Simulation summary

Crystal; Symmetry; System; Method; Remark; Result; experiment
YGaN2; R-3m; -; MACE-MPA-0 (machine-learned potential); -; lowest optical phonon at the zone centre (negative if imaginary) 89.15 cm⁻¹; -
pyrite-type MgTe2; Pa-3, cubic; (111) in-plane biaxial strain of -1.5%; DFT-PBEsol; doubtful; "mean electronic relative permittivity 11.28; long-wavelength refractive index (mean over directions) 3.359"; -
titanium iridium platinum silicide TiIr2PtSi4; Pm, monoclinic; uniaxial strain ∥ [010]: -2%; DFT-r2SCAN; -; "density of states within about 0.2 eV of the Fermi level 0.441 states/eV per atom; energy relative to the unstrained cell 1.544 meV/atom; uniaxial stress, positive in tension -1.551 GPa"; -
IrRhCu6; P-6m2; at 8 GPa; DFT-r2SCAN; -; density of states within about 0.2 eV of the Fermi level 0.798 states/eV per atom; -
ordered Mg0.5Cd0.5S0.25Se0.25Te0.5; Pmm2, orthorhombic; (001) in-plane biaxial strain of +0.5%; HSE06@PBE; -; calculated smallest direct gap 1.879 eV; -
ordered Hf0.5Zr0.5SnSe4; -; two-dimensional structure, uniaxially strained in-plane by +2.4%, normal to a shortest lattice vector, remaining dimensions unchanged; DFT-PBEsol; doubtful; energy relative to the unstrained cell 3.939 meV/atom; -
tantalum hafnium carbide Ta3HfC2; P63/mmc, hexagonal; with the lattice vectors of Ta3AlC2; DFT-PBE; -; density of states within about 0.4 eV of the Fermi level 0.547 states/eV per atom; -
YNb intermetallic; P-6m2, hexagonal; -; PET-OMAD-S (machine-learned potential); without LO-TO splitting; top optical phonon 157 cm⁻¹; -
LaMnSbO; P4/nmm, tetragonal; -; DFT-r2SCAN; "not the ground state; doubtful: it includes the strain energy of another functional's geometry"; energy of formation -1.97 eV per atom; -
nitratine (NaNO3); R-3c, rhombohedral; P = 6 GPa; DFT-PBEsol; -; "lattice constant a 4.995 Å; lattice constant c 14.87 Å; density 2.635 g/cm³; mean distance to the nearest neighbour 1.459 Å; shortest distance from O to its first shell of neighbours 1.256 Å; longest distance from O to its first shell of neighbours 1.256 Å"; "NaNO3 (G0_1 type, R-3c) at ambient pressure: density = 2.257 g/cm³; NaNO3 (calcite type (NaNO3 structure), hexagonal cell, R-3c) at ambient pressure: a = 5.071, c = 16.818 Å (296 K)"
w-AlN; -; -; r2SCAN0; -; calculated band gap 6.64 eV; band gap = 6.28 eV (hexagonal, 0 K)
zirconium tungsten molybdenum nitride ZrWMo2N4; P-3m1, trigonal; -; WC; -; calculated band gap 0.00 eV; -
HfTiI8; P2; -; DFT-HSE06; -; calculated band gap 1.87 eV; -
ordered Ge2.5Si0.5N4; F-43m, cubic; (111) in-plane biaxial strain of +3%; PET-MAD-S 1.6 (machine-learned potential); -; "energy relative to the unstrained cell 31.86 meV/atom; mean in-plane stress, positive in tension 16.70 GPa"; -
ordered Sn0.25Ge0.75Te; Cmmm, orthorhombic; -; DFT-PBE; -; volume 28.5 Å³ per atom; -
24R-SiC; R3m; -; DFT-r2SCAN; -; hole mass (harmonic mean over directions) 0.588 m_e; SiC (phase not stated): hole mass = 1 m_e
Ge2SbScSe5; P3m1, trigonal; -; vdW-DF-C09; -; volume 24.1 Å³ per atom; -
GaAlSbBi; P3m1, trigonal; -; PET-OMat-S (machine-learned potential); -; "elastic constant C44 20.15 GPa; Poisson's ratio (Hill average) 0.257; longitudinal speed of sound in a polycrystal 3.584 km/s; transverse speed of sound in a polycrystal 2.050 km/s; elastic Debye temperature 213.8 K"; -
B33 CuZr; -; uniaxial strain ∥ [001]: +2%; DFT-PBEsol; -; "density of states within about 0.2 eV of the Fermi level 0.962 states/eV per atom; mean Fermi velocity 2.345 10⁵ m/s; energy relative to the unstrained cell 2.786 meV/atom; uniaxial stress, positive in tension 2.735 GPa"; -
In2AlP3; P3m1; -1.6% uniaxial strain along [0001]; GLLB-SC; -; mean electron mass 0.13 electron masses; -
Heusler FeCo2Ge; -; P = 2.5 GPa; DFT (LDA); -; net moment 1.32 μB per atom; FeCo2Ge (Fm-3m) at ambient pressure: net moment = 1.44 μB/atom
zirconium niobium molybdenum nitride ZrNb2MoN4; P2/m, monoclinic; uniaxial strain ∥ [010]: -1.6%; DFT-PBEsol; -; "longest distance from N to its first shell of neighbours 2.273 Å; mean transverse strain 0.449 %"; -
VSTe; R3m; at 2 GPa; PBE+D3(BJ); -; "density of states within about 0.2 eV of the Fermi level 0.527 states/eV per atom; mean Fermi velocity 1.974 10⁵ m/s; spin polarisation near the Fermi level -54.05 %; largest spin moment on one atom 0.642 μB"; -
Sn4Si4C5Ge3; P3m1; +1.2% biaxial strain in the (0001) plane; rev-vdW-DF2; -; "lattice constant a 3.488 Å; lattice constant c 26.85 Å; density 5.077 g/cm³; mean distance to the nearest neighbour 2.111 Å; shortest distance from Sn to its first shell of neighbours 2.149 Å; longest distance from Sn to its first shell of neighbours 2.404 Å"; -